Calculated properties

[PBE] orthorhombic TiBN (Cmcm, no. 63): magnetic moment per atom = 0.0 μ_B/atom
[r²SCAN] rhombohedral La₃SbO₄(OH) (R3m, no. 160): magnetic moment per atom = 0.0 μ_B/atom
[r²SCAN] CuPdPtS3 (P-4m2): magnetic moment per atom = 0.0 μ_B/atom
[r²SCAN] hexagonal NaCaCd₃Tl (P6₃mc, no. 186): magnetic moment per atom = 0.0 μ_B/atom
[r2SCAN+U] orthorhombic NbVF₈ (Cmmm, no. 65): magnetic moment per atom = 0.0 μ_B/atom
[r2SCAN+U] monoclinic Na₂Ca₃V₂F₁₂ (Cm, no. 8): magnetic moment per atom = 0.0 μ_B/atom
[PBE] WMoB2 (I41md): magnetic moment per atom = 0.0 μ_B/atom
[r²SCAN] trigonal LiYSe₂ (P3m1, no. 156): magnetic moment per atom = 0.0 μ_B/atom
[HSE06] orthorhombic Na₃YCu₂Se₄ (Pmma, no. 51): magnetic moment per atom = 0.0 μ_B/atom
[r2SCAN+rVV10] AgMgRhBr6 (Fdd2): magnetic moment per atom = 0.0 μ_B/atom
[PBE] ScVO4 (P6422): magnetic moment per atom = 0.0 μ_B/atom
[r²SCAN] rhombohedral DyTmCO (R3m, no. 160) (remark: 4f moments left out): magnetic moment per atom = 0.0 μ_B/atom
[r²SCAN] tetragonal Li₂Mn₂OSe₂ (I4/mmm, no. 139): magnetic moment per atom = 0.0 μ_B/atom
[r2SCAN+rVV10] hexagonal Cs₃GdSe₃ (P6₃/m, no. 176): magnetic moment per atom = 1.0 μ_B/atom
[r²SCAN] tetragonal Sr₄Fe₃CrO₈ (P4/mmm, no. 123): magnetic moment per atom = 0.0 μ_B/atom
[r2SCAN+U] hexagonal Ra₃BaCo₄O₁₂ (P6̄m2, no. 187) (remark: the magnetic order is undecided): magnetic moment per atom = 0.0 μ_B/atom
[r2SCAN+U] tetragonal Cs₂MoF₆ (I4/mmm, no. 139): magnetic moment per atom = 0.2 μ_B/atom
[r²SCAN] Rb2TaNbO6 (P4mm): magnetic moment per atom = 0.0 μ_B/atom
[r²SCAN] cubic Pa₆Ni₁₆Si₇ (Fm3̄m, no. 225) (remark: the magnetic order is undecided): magnetic moment per atom = 0.1 μ_B/atom
[r²SCAN] monoclinic Cu₄Mn₇O₁₆ (Pm, no. 6): magnetic moment per atom = 0.0 μ_B/atom
[PBE] orthorhombic HfTi₂N₃Br₃ (Pmmn, no. 59): magnetic moment per atom = 0.0 μ_B/atom
[r²SCAN] tetragonal VSCl (I4₁md, no. 109): magnetic moment per atom = 0.7 μ_B/atom
[r²SCAN] rhombohedral Li₈AlSn (R3̄m, no. 166): magnetic moment per atom = 0.0 μ_B/atom
[r²SCAN] monoclinic Si₄O₇BrCl (C2/m, no. 12): magnetic moment per atom = 0.0 μ_B/atom
[r²SCAN] monoclinic SrLaMnN₄ (P2₁/m, no. 11): magnetic moment per atom = 0.0 μ_B/atom
[r2SCAN+U] tetragonal NiFeAlO₄ (P4₁22, no. 91): magnetic moment per atom = 1.0 μ_B/atom [expt.: NiFeAlO4 (Fd-3m): saturation moment per atom 0.0914 μB (annealed, extrapolated to 0 K)]
[PBE0] cubic Cs₂TlAlH₆ (Fm3̄m, no. 225): magnetic moment per atom = 0.0 μ_B/atom
[r²SCAN] tetragonal Lu₂GeMoO₈ (I4̄, no. 82): magnetic moment per atom = 0.0 μ_B/atom
[r²SCAN] D019 lanthanum trialuminide: magnetic moment per atom = 0.0 μ_B/atom
[r²SCAN] Na3AsS4 (I-43m): magnetic moment per atom = 0.0 μ_B/atom
[r2SCANh] cubic perovskite SrFeO3 (Pm-3m): magnetic moment per atom = 0.8 μ_B/atom [expt.: saturation moment per atom 0.7 μB (in a saturating field, 4 K, pulsed-field magnetization along [111])]
[vdW-DF3-opt2] KBaSb (P63/mmc): magnetic moment per atom = 0.0 μ_B/atom